HSE06@PBE run on tantalum pentoxide (#65), [100] axis strained uniaxially by +1.5% finished: calculated minimum direct band gap = 4.464 eV; vs measured: unstrained Ta2O5 (Amm2): band gap = 4.0 eV (powder, diffuse reflectance)